Computed values

Mn₅VO₈ (space group C2/m) by r2SCAN+U => atomic volume 11.6 A^3/atom
Sr₄Cu₂O₇ (space group P2₁/c) by r²SCAN => atomic volume 13.8 A^3/atom
YGaS₃ (space group Ama2) by r2SCAN+rVV10 => atomic volume 25.3 A^3/atom
double perovskite Sr₂InOsO₆ by r²SCAN => atomic volume 13.1 A^3/atom
Y3BiO6 (space group R-3) by r²SCAN => atomic volume 15.6 A^3/atom
KSbO2 (space group C2/c) by r²SCAN => atomic volume 18.8 A^3/atom
TlV₅S₈ (space group Cm) by r²SCAN => atomic volume 18.3 A^3/atom [observed: TlV5S8 (C2): volume = 17.02 Å³/atom (diffraction)]
U2IrC2 (space group I4/mmm) by r²SCAN => atomic volume 15.3 A^3/atom [observed: volume = 15.12 Å³/atom (diffraction)]
Li2EuGeS4 (space group I-42m) by r²SCAN => atomic volume 20.6 A^3/atom
Ba₄Mn₃HfO₁₂ (space group R3̄m) by r2SCAN+U => atomic volume 13.3 A^3/atom
Ba₄GaTaO₈ (space group Cmmm) by r²SCAN => atomic volume 15.7 A^3/atom
Ca₂TaMoO₆ (space group C2/m) by r2SCAN+U => atomic volume 12.4 A^3/atom
elpasolite-type (NH₄)₂NaAlF₆ by r²SCAN => atomic volume 8.1 A^3/atom [observed: volume = 8.07 Å³/atom (295 K, diffraction)]
NaCa₃RuO₆ (space group R3̄c) by r²SCAN => atomic volume 12.4 A^3/atom
reedmergnerite (NaSi₃BO₈) by r²SCAN => atomic volume 11.3 A^3/atom [observed: volume = 11.33 Å³/atom (diffraction)]
ordered Mg₀.₂₅Hg₀.₇₅Se (space group I4̄2m) by r2SCAN+rVV10 => atomic volume 28.2 A^3/atom
beta′-AgZn by r²SCAN => atomic volume 15.5 A^3/atom [observed: volume = 15.72 Å³/atom (diffraction)]
NiU3O10 (space group P-1) by r2SCAN+U => atomic volume 14.4 A^3/atom
Gd₂CF₂ (space group P3̄m1) by r²SCAN => atomic volume 15.4 A^3/atom
CsMnHP₃O₁₀ (space group C2) by r2SCAN+U => atomic volume 14.7 A^3/atom [observed: volume = 14.49 Å³/atom (diffraction)]
Ba2Mg2P3 (space group C2/m) by r2SCAN+rVV10 => atomic volume 26.4 A^3/atom
Sr2ZnBiN (space group P21/m) by r2SCAN+rVV10 => atomic volume 25.4 A^3/atom
SrBiO(AsO₄) (space group P1̄) by r²SCAN => atomic volume 15.8 A^3/atom
KCeSe₄ (space group P4/nbm) by r2SCAN+rVV10 => atomic volume 27.9 A^3/atom